DFT results

formula & symmetry & case & theory & remark & result & lab value \\
\hline
InLiS$_{2}$ & No. 33 & - & DFT-r2SCAN & without LO-TO splitting & ω$_{max}$(Γ) 380 1/cm & highest zone-centre phonon = 400 cm⁻¹ (at room temperature, by infrared reflectivity, on a single crystal) \\
AuInSSe & No. 156 & - & PBE+D3(BJ) & - & formation energy -0.24 eV/atom & - \\
AlCu$_{3}$O$_{6}$Sc$_{2}$ & No. 12 & - & mBJ & doubtful & orientationally averaged effective hole mass (harmonic average) 2.903 m_0 & - \\
SnTe$_{4}$Zr & - & 2D form, in-plane strain: +1%, biaxial & DFT-PBE & - & mean nearest-neighbor separation 2.930 Å; out-of-plane distance between the outermost atoms 3.541 Å; d$_{min}$(Zr–first shell) 2.916 Å; d$_{max}$ from Zr to its first coordination shell 2.929 Å & - \\
Co$_{8}$P$_{5}$Pr & No. 59 & - & DFT-PBE & - & formation energy -0.72 eV/atom & - \\
ordered AlAs$_{0.75}$Sb$_{0.25}$ & No. 8 & +1% biaxial strain parallel to (010), zero out-of-plane strain & DFT-PBEsol & - & orientationally averaged effective hole mass (harmonic average) 0.196 m_0 & - \\
GeMoSi & No. 107 & - & DFT-PBE & doubtful: it includes the strain energy of another functional's geometry & formation energy -0.29 eV/atom & - \\
zinc blende AsIn & - & +2.4% biaxial strain parallel to (111), zero out-of-plane strain & PBEsol+D3(BJ) & - & lowest optical phonon frequency at Γ (imaginary shown as negative) 205.6 1/cm & - \\
ordered Si$_{0.5}$Ge$_{2.5}$P$_{4}$ & No. 6 & P = 3 GPa & DFT-r2SCAN & - & lattice parameter a 9.663 Å; b 3.703 Å; unit cell dimension c 9.716 Å; crystal density 3.487 g cm⁻³; mean nearest-neighbor separation 2.273 Å; d$_{min}$(Ge–first shell) 2.271 Å & - \\
Mg$_{2}$Se$_{3}$TeZn$_{2}$ & No. 42 & - & HSE06@PBE & - & calculated band gap E$_{g}$ 2.38 eV & - \\
Br$_{2}$ClK$_{3}$ & No. 156 & P3m1 atomic arrangement with 31% mixed pairs & PET-OMAD-S (machine-learned potential) & - & E − E(P-6m2 order, 38% unlike pairs) 0.826 meV per atom & - \\
Ag$_{3}$Bi$_{2}$S$_{6}$Sb & No. 164 & - & DFT-PBE & doubtful: the gap is so narrow that the bands may be inverted & orientationally averaged effective hole mass (harmonic average) 0.292 m_0 & - \\
PtAl & Pm-3m & on the lattice of NiAl & PET-OMat-S (machine-learned potential) & without LO-TO splitting & ω$_{max}$(Γ) 352 1/cm & - \\
As$_{2}$Ca$_{2}$OSr$_{2}$ & No. 35 & +2% biaxial strain parallel to (100), zero out-of-plane strain & DFT-PBEsol & - & orientationally averaged effective hole mass (harmonic average) 0.335 m_0; strain energy per atom 7.366 meV per atom; mean in-plane normal stress in the tension-positive convention 2.374 GPa & - \\
ordered InTe$_{0.5}$S$_{0.5}$ & No. 69 & biaxial ε$_{∥}$ = +2%, (010) plane & DFT-PBEsol & - & strain energy per atom 3.799 meV per atom; mean in-plane normal stress in the tension-positive convention 1.116 GPa & - \\
AlAs$_{3}$Ga$_{5}$P$_{3}$ & No. 156 & P = 4.5 GPa & PBE0@PBE & - & calculated lowest direct bandgap 2.594 eV & - \\
InGa3PAs3 & Pm & -2.25% uniaxial strain along [010] & AM05 & - & average volume per atom 23.7 Å³/atom & - \\
TaNb3C4 & P3m1 & on the lattice of TaNb3N4 & DFT-PBEsol & - & density of states within about 0.2 eV of the Fermi energy 0.631 states/eV per atom & - \\
KLaO$_{6}$Zr$_{2}$ & No. 121 & biaxial ε$_{∥}$ = +1.2%, (001) plane & DFT-r2SCAN & - & average volume per atom 14.1 Å³/atom & - \\
N$_{2}$OZr$_{2}$ & No. 139 & - & MACE-MPA-0 (machine-learned potential) & - & lowest optical phonon frequency at Γ (imaginary shown as negative) 130.9 1/cm & - \\
high quartz (O$_{2}$Si) & - & - & DFT-r2SCAN & without LO-TO splitting & ω$_{max}$(Γ) 1206 1/cm & O2Si (rutile (stishovite), P42/mnm): highest zone-centre phonon = 967 cm⁻¹ (Raman scattering) \\
La$_{3}$N$_{3}$O$_{4}$Si$_{2}$ & No. 119 & - & DFT-PBE & - & crystal density 6.657 g cm⁻³; mean nearest-neighbor separation 2.105 Å; lattice parameter a 3.684 Å; unit cell dimension c 21.28 Å; mean distance between the silicon site and the 5 closest atoms 1.843 Å & - \\
CdPbSSe & No. 123 & - & DFT-PBEsol & - & lowest optical phonon frequency at Γ (imaginary shown as negative) -55.33 1/cm & - \\
Ti4NbN5 & R-3m & +1.5% uniaxial strain along [11-20] & DFT-PBE & - & average volume per atom 9.9 Å³/atom & - \\